Computed values

BaPbRu2O6 [Imm2] by HSEsol => calculated band gap 0.00 eV
HfTiRu2O8 [P2/m] by DFT-r2SCAN => a-axis length 4.623 Å, unit cell dimension b 3.102 Å, unit-cell edge length c 9.249 Å, D$_{calc}$ 6.967 g cm⁻³, mean nearest-neighbour (NN) spacing 1.985 Å, lattice angle β of the conventional cell 90.03 deg
ruthenium cobalt platinum silicide (RuCo$_{2}$PtSi$_{8}$) [R3m] by LAK (remark: doubtful: it includes the strain energy of another functional's geometry) => formation energy per atom -0.22 eV atom⁻¹
ReNb3S4Se4 [P3m1], +2% biaxial strain in the (0001) plane by PBE+D3(BJ) => atomic volume 20.1 Å^3/atom
sodium silver chloride (NaAgCl$_{2}$) [P3m1] by PW91 (remark: doubtful: it includes the strain energy of another functional's geometry) => formation energy per atom -1.16 eV atom⁻¹
lithium calcium magnesium silicide (Li$_{4}$CaMgSi$_{2}$) [R3m], (0001)-plane biaxial strain: +2%, cell clamped out of plane by DFT-PBEsol => mean nearest-neighbour (NN) spacing 2.698 Å, shortest Ca nearest-neighbour distance 2.858 Å, d$_{max}$ from Ca to its first coordination shell 3.382 Å
PbFCl [F$\bar{4}$3m] by DFT (LDA) => calculated band gap 3.60 eV [experiment: PbFCl (P4/nmm): band gap = 5.2 eV (single crystal, reflection spectroscopy)]
MoSTe [R3m] by DFT (LDA) => G$_{Hill}$ 42.44 GPa, VRH-averaged elastic modulus E 105.0 GPa, C$_{11}$ 190.1 GPa, C$_{12}$ 51.08 GPa, C$_{13}$ 26.59 GPa
cadmium zinc bromide (CdZnBr$_{4}$), atomically thin sheet by PBEsol+D3(BJ) => calculated minimum direct band gap 3.682 eV
CsCl-type RuV by DFT-PBE => bulk modulus K 251 GPa
SrZn2Sb2 [P-3m1] by MACE-MPA-0 (machine-learned potential) => atomic volume 27.9 Å^3/atom [experiment: volume = 27.06 Å³/atom (diffraction)]
WMoS$_{3}$Se [P3m1], +1% isotropic strain within the (0001) plane by GFN1-xTB (tight binding) => conduction-band effective mass 0.83 m_0
BiSbSe$_{2}$Te, atomically thin sheet, strained +3% along both in-plane axes by HSE06@PBE => calculated band gap 1.15 eV
W$_{3}$MoS$_{4}$Se$_{4}$ [Pmm2], +1% isotropic strain within the (010) plane by GFN1-xTB (tight binding) => strain energy E$_{s}$ 2.285 meV atom⁻¹, mean in-plane stress σ$_{∥}$ (positive = tensile) 2.003 GPa
Ca2CuO2Br2, sheet, +0.8% biaxial strain in its plane by DFT (LDA) (remark: without LO-TO splitting) => top zone-centre optical mode 653 1/cm
TiMoSi2 [Pmm2] by DFT-PBE => DOS within ~0.2 eV of E$_{F}$ 0.461 states/eV per atom, mean Fermi velocity ⟨v$_{F}$⟩ 5.138 10⁵ m/s
Ge$_{9}$Si [I$\bar{4}$m2] by r2SCANh (remark: doubtful: the step to a band edge, which was taken from another method's bands, may not hold here) => calculated minimum direct band gap 1.002 eV
zinc-blende mercury(II) selenide, -0.75% isotropic strain within the (001) plane by DFT-HSE06 => calculated band gap 0.00 eV [experiment: unstrained HgSe (F-43m): band gap = 0.0 eV (zero-gap material)]
TaNbCo$_{4}$ intermetallic [F$\bar{4}$3m], FM ordering by DFT (LDA) => DOS within ~0.2 eV of E$_{F}$ 1.540 states/eV per atom, max. atomic spin moment m$_{s}$ 0.000 Bohr magnetons
CaCu5-type lanthanum pentanickel, +0.5% isotropic strain within the (0001) plane by DFT-PBEsol => strain perpendicular to the (0001) plane -0.375 %
GaB$_{3}$P$_{4}$ [P$\bar{4}$3m] by PET-OMat-S (machine-learned potential) => formation energy per atom -0.21 eV atom⁻¹
BiSbSTe2 [R3m] by MACE-MPA-0+D3(BJ) (machine-learned potential) => C$_{44}$ 23.13 GPa, ν (Hill average) 0.268
GeSi$_{2}$O$_{6}$ [C2] by DFT-PBEsol => average distance from the Ge site to its 4 nearest neighbors 1.741 Å
Ta$_{6}$Cr$_{7}$ intermetallic [R$\bar{3}$m] by MACE-MPA-0 (machine-learned potential) => atomic volume 14.8 Å^3/atom
PbGe5 [C2/m], +1.5% uniaxial strain along [100] by WC (remark: doubtful) => strain energy E$_{s}$ 1.489 meV atom⁻¹
Y$_{2}$O$_{3}$ (yttrium sesquioxide) [R$\bar{3}$c], -0.8% isotropic strain within the (11$\bar{2}$0) plane by DFT-PBE (remark: doubtful) => hole effective mass m$_{h}$* harmonically averaged over directions 1.911 m_0
β-germanium(II) telluride by DFT-PBEsol => D$_{calc}$ 6.454 g cm⁻³, mean nearest-neighbour (NN) spacing 2.953 Å, a-axis length 5.907 Å, average distance from the Ge site to its 6 nearest neighbors 2.953 Å [experiment: density = 6.14 g/cm³ (halite), a = 6 Å (cubic rock-salt)]
WMoS4 [P-6m2], at 3 GPa by PBE+D3(BJ) => a-axis length 3.126 Å, unit-cell edge length c 11.73 Å, D$_{calc}$ 6.823 g cm⁻³, mean nearest-neighbour (NN) spacing 2.394 Å, shortest S nearest-neighbour distance 2.389 Å, d$_{max}$ from S to its first coordination shell 2.398 Å
Ta3TiC4 [Cmmm] by DFT-PBEsol => D$_{calc}$ 12.37 g cm⁻³, mean nearest-neighbour (NN) spacing 2.198 Å, a-axis length 6.233 Å, unit cell dimension b 8.822 Å, unit-cell edge length c 3.120 Å, average distance from the Ti site to its 6 nearest neighbors 2.191 Å
CdHgAsF [R3m] by DFT-PBE => formation energy per atom -0.55 eV atom⁻¹
Y$_{4}$PTe$_{3}$ [Pm$\bar{3}$m] by r2SCAN+rVV10 (remark: doubtful) => DOS within ~0.2 eV of E$_{F}$ 0.524 states/eV per atom
ZnGeN$_{2}$ (zinc germanium dinitride) [R3m], under 15 GPa pressure by DFT-PBEsol (remark: without LO-TO splitting) => top zone-centre optical mode 833 1/cm [experiment: ZnGeN2 (Pna21) at ambient pressure: highest zone-centre phonon = 785.9 cm⁻¹ (single crystal, polarized micro-Raman)]